Simulation summary

Na₄SrTe₂F₂ (P4/mmm) / rev-vdW-DF2 / enthalpy of formation -1.7 eV atom⁻¹
Nb₇Co₆ μ phase / r²SCAN+rVV10 / enthalpy of formation -0.1 eV atom⁻¹
CsBe₄As₃ (P4/mmm) / r²SCAN+SOC (remark: doubtful: it includes the strain energy of another functional's geometry) / enthalpy of formation -0.4 eV atom⁻¹
Sc₂NiInO₆ (R3) / r²SCAN+rVV10 (remark: doubtful: it includes the strain energy of another functional's geometry) / enthalpy of formation -2.6 eV atom⁻¹
Mg₅RhZn (P4/mmm) / r²SCAN+SOC / enthalpy of formation -0.2 eV atom⁻¹
CaSnN₂ (P4/nmm) / MACE-MPA-0 (machine-learned potential) / enthalpy of formation -0.3 eV atom⁻¹
Ti₂W₅ (C2/m) / PET-OMat-S (machine-learned potential) / enthalpy of formation 0.0 eV atom⁻¹
LaPd4Ga (Cmmm) / r²SCAN-L / enthalpy of formation -0.8 eV atom⁻¹
Hg₂Cd₂S₃Te (Cm) / vdW-DF-C09 / enthalpy of formation -0.4 eV atom⁻¹
Pb5ZnS2Te4 (Cm) / PET-OMat-S (machine-learned potential) / enthalpy of formation -0.4 eV atom⁻¹
Mo₂Ta₂S₃Te₅ (P3m1) / DFT-HSE06 (remark: doubtful: it includes the strain energy of another functional's geometry) / enthalpy of formation -0.6 eV atom⁻¹
NbNi₃ (R3̄m) / DFT-r2SCAN / enthalpy of formation -0.2 eV atom⁻¹; vs experimental value: NbNi3 (Pmmn): formation enthalpy -127.2 kJ/mol (powder, calorimetry)
CeAu₄ZnGa (P4₂/mmc) / DFT-PBEsol / enthalpy of formation -0.5 eV atom⁻¹
Ni₅Al₆ (Immm) / DFT (LDA) (remark: doubtful: it includes the strain energy of another functional's geometry) / enthalpy of formation -0.6 eV atom⁻¹
W2MnTe4Se2 (P3m1) / r²SCAN+rVV10 (remark: not the ground state) / enthalpy of formation -0.2 eV atom⁻¹
Pb₃Zn₃S₂Se₄ (Cm) / vdW-DF3-opt2 (remark: doubtful: it includes the strain energy of another functional's geometry) / enthalpy of formation -0.5 eV atom⁻¹